Computed values

1. Cd3 Ga5 Mg1 (Fmm2): r²SCAN mean density of states in a window of roughly ±0.4 eV centred on EF 0.366 states/eV per atom, highest Γ-point phonon frequency of the simulation cell 199.8 cm-1, formation energy referenced to the I4/mmm phases of MgCd8 and MgGa8 28.64 meV atom⁻¹
2. Ag1 Au1 Ga1 Sc1 (F-43m), (110) surface plane, film 6.9 angstroms in thickness: r²SCAN (remark: doubtful: the cells may differ in a second way, such as a distortion that only some of them made, so their differences needn't come from the stated change) vacuum work function 4.1 eV
3. Cu2 Hf1 S1 Se2 (C2/m): BEEF-vdW (remark: doubtful: it includes the strain energy of another functional's geometry) E_form -0.8 eV per atom
4. Ag2 Ba4 O1 (P2_1/m), V_Ag^0 (site 1 of 2), 28-atom supercell, elemental reference states: BLYP (remark: doubtful: it includes the strain energy of another functional's geometry) formation energy 1.4 eV
5. Au2 Rh1 Sr8 (C2/m): HSE06 theoretical VBM–CBM gap 0.0 eV
6. delafossite ScCuO2 (R-3m), Sr_Sc, 1 in every 7 substituted: r2SCAN+D3(BJ) theoretical largest Eg near the Fermi energy 2.700 eV, theoretical gap between the highest occupied and lowest unoccupied levels 0.000 eV; vs experiment: undoped ScCuO2 (3-layer polytype, R-3m): optical gap = 3.88 eV (powder, UV-vis absorption spectra)
7. Au1 H2 Li1 (R-3m), (11-20) surface plane, film 7.8 angstroms in thickness: rev-vdW-DF2 VBM depth below vacuum 5.1 eV
8. Hf2 S4 Se2 Zr1 (Cm), two-dimensional structure, 2 layers thick: HSE06+D3 cleaving energy 0.3 J m-2